When Cs2AuAs (space group Cmcm) (biaxially strained by -0.75% in the (001) plane) is calculated with DFT (r2SCAN), the a is 11.05 Å, the lattice parameter b is 7.759 Å, the c-axis length is 6.853 Å, the density is 6.077 g/cm^3, the mean nearest-neighbour distance is 3.092 Å and the min. Au–1NN distance is 2.500 Å. We ran DFT (r2SCAN) on InAl2P3 (space group Cc) and found that its a is 6.870 Å, its lattice parameter b is 11.92 Å, its c-axis length is 6.865 Å, its density is 3.278 g/cm^3, its mean nearest-neighbour distance is 2.394 Å and its conventional-cell β is 109.3 deg. We ran DFT (r2SCAN) on C40 MoSi2 and found that its a is 4.584 Å, its c-axis length is 6.577 Å, its density is 6.332 g/cm^3, its mean nearest-neighbour distance is 2.555 Å, its min. Si–1NN distance is 2.549 Å and its longest Si–X distance (X = first-shell neighbor) is 2.669 Å. When it is measured, a = 4.602, c = 6.57 Å (powder XRD) and the density is 6.32 g/cm³ (β, CrSi2 type). We ran DFT (r2SCAN) on CaO2 (space group Pna21) and found that its a is 7.036 Å, its lattice parameter b is 3.581 Å, its c-axis length is 5.907 Å, its density is 3.217 g/cm^3, its mean nearest-neighbour distance is 1.783 Å and its min. Ca–1NN distance is 2.365 Å. In experiments on it, a = 7.103, b = 3.594, c = 5.926 Å (synchrotron powder X-ray diffraction, on the paper's own axes). In experiments on CaO2 (I4/mmm), the density is 3.23 g/cm³. When BaPb2F6 (space group Immm) is calculated with DFT (r2SCAN), the a is 4.264 Å, the lattice parameter b is 6.008 Å, the c-axis length is 12.72 Å, the density is 6.785 g/cm^3 and the mean nearest-neighbour distance is 2.566 Å. When PbTa2O6 (space group P4/mmm) (+0.75% axial strain in the [001] direction) is calculated with DFT (r2SCAN), the a is 3.938 Å, the c-axis length is 8.070 Å, the density is 8.826 g/cm^3, the mean nearest-neighbour distance is 2.059 Å, the min. Pb–1NN distance is 2.758 Å and the longest Pb–X distance (X = first-shell neighbor) is 2.784 Å. We ran DFT (r2SCAN) on CsNO3 (space group Pmmn) (+2% biaxial strain in the (100) plane) and found that its a is 5.514 Å, its lattice parameter b is 6.296 Å, its c-axis length is 5.187 Å, its density is 3.595 g/cm^3, its mean nearest-neighbour distance is 1.652 Å and its min. N–1NN distance is 1.254 Å. In experiments on unstrained CsNO3 (α), the density is 3.685 g/cm³ (293 K). We ran DFT (r2SCAN) on LaY3Pd4O10 (space group Pm) (biaxially strained by -1.2% in the (001) plane) and found that its a is 6.398 Å, its lattice parameter b is 5.445 Å, its c-axis length is 6.578 Å, its density is 7.184 g/cm^3, its mean nearest-neighbour distance is 2.088 Å and its min. Pd–1NN distance is 2.005 Å. When B-Ta2O5 (biaxially strained by -1.5% in the (001) plane) is calculated with DFT (r2SCAN), the a is 12.63 Å, the lattice parameter b is 4.794 Å, the c-axis length is 5.599 Å, the density is 8.915 g/cm^3, the mean nearest-neighbour distance is 1.883 Å and the min. O–1NN distance is 1.833 Å. In the lab, Ta2O5 (C2/c) shows a = 12.785, b = 4.854, c = 5.528 Å (X-ray powder diffraction, on the paper's own axes). In the lab, unstrained Ta2O5 (α, orthorhombic (low)) shows a density of 8.3 g/cm³. We ran hybrid DFT (HSE06) on Ce2N2Se (space group P-3m1) and found that its a is 3.900 Å, its c-axis length is 6.916 Å, its density is 7.058 g/cm^3 and its mean nearest-neighbour distance is 2.405 Å. As measured, Ce2N2Se (P-3m1) has c = 7.048 Å (single crystal, single-crystal X-ray diffraction). When VNi2Ga (space group Fm-3m) is calculated with DFT (r2SCAN), the a is 5.741 Å, the density is 8.356 g/cm^3 and the mean nearest-neighbour distance is 2.486 Å. In the lab, VNi2Ga (Fm-3m) shows a = 5.806 Å (diffraction). We ran DFT (r2SCAN) on Ca6ZrSe8 (space group Fm-3m) and found that its a is 11.78 Å, its density is 3.916 g/cm^3 and its mean nearest-neighbour distance is 2.847 Å. When Al2GaB2P5 (space group Cm) is calculated with hybrid DFT (HSE06), the a is 19.03 Å, the lattice parameter b is 3.561 Å, the c-axis length is 5.057 Å, the density is 3.016 g/cm^3, the mean nearest-neighbour distance is 2.116 Å and the conventional-cell β is 105.3 deg. We ran DFT-PBEsol on Rb2HgO2 (space group I4/mmm) and found that its a is 4.118 Å, its c-axis length is 14.20 Å, its density is 5.564 g/cm^3, its mean nearest-neighbour distance is 2.287 Å, its min. Rb–1NN distance is 2.748 Å and its longest Rb–X distance (X = first-shell neighbor) is 2.939 Å. Experiment gives Rb2HgO2 (I4/mmm) a = 4.13, c = 14.19 Å (diffraction). When BaGeAs2O8 (space group C2/m) (biaxially strained by -1% in the (001) plane) is calculated with hybrid DFT (HSE06), the a is 8.101 Å, the lattice parameter b is 5.263 Å, the c-axis length is 7.885 Å, the density is 4.834 g/cm^3 and the relative change in the (001) interplanar spacing is 0.532 %. We ran DFT (r2SCAN) on LaAg2GeSi (space group I4mm) and found that its a is 4.336 Å, its c-axis length is 10.81 Å, its density is 7.438 g/cm^3, its mean nearest-neighbour distance is 2.649 Å, its min. Ge–1NN distance is 2.395 Å and its longest Ge–X distance (X = first-shell neighbor) is 2.691 Å.